| Compound | Symmetry | Case | experiment | Functional | Remark | Calculated bandgap [eV] |
|---|---|---|---|---|---|---|
| ScClIBr | C2 | - | - | HSE06+D3 | - | 3.62 |
| Al3PAs2 | P63mc | -2% [1-100] uniaxial strain | - | HSE | - | 2.08 |
| CdPb4STe4 | R-3m | - | - | HSE | - | 0.88 |
| Sn2VTa | I4mm | at 3 GPa | - | r2SCAN+rVV10+SOC | - | 0.00 |
| AlMoTa2N2 | P4/nmm | - | - | DFT-LDA | - | 0.00 |
| Y2ScNa3O6 | C2/m | - | - | DD-r2SCANH | - | 7.60 |
| AgAuIn2 | Fm-3m | - | - | HSEsol | - | 0.00 |
| Nb2Zr4B3C | C2 | - | - | WC | - | 0.00 |
| SbGaF6 | R-3 | in the SbAlF6 lattice | - | WC | - | 3.80 |
| Al3CoIr2 | P-3m1 | - | - | HSEsol | - | 0.00 |
| α′-digallium trisulfide | Cc | +2.4% biaxial strain parallel to (001) | unstrained Ga2S3 (monoclinic, Cc): band gap 3.05 eV (single crystal, 300 K, thermoreflectance) | DD-RSH-CAM | - | 3.54 |
| AsSb3Se2Te4 | R3m | - | - | MN15 | - | 1.24 |
| ordered CaCd0.5Zn1.5Se3 | P3m1 | - | - | LDA+SOC | - | 0.87 |
| MoYLa2O6 | P1 | - | - | HISS | not the ground state | 3.59 |
| ScTeH | P-6m2 | - | - | mTASK | - | 1.50 |
| MnV2O4 | Fd-3m | - | - | r2SCAN+rVV10 | not the ground state | 0.00 |